compound & symmetry & functional & mean atomic volume [Å³/atom] & measured \\
\hline
ZrSiO4 & Pmc21 & DFT (PBE) & 17.6 & ZrSiO4 (I41/amd): volume 10.90 Å³/atom (diffraction) \\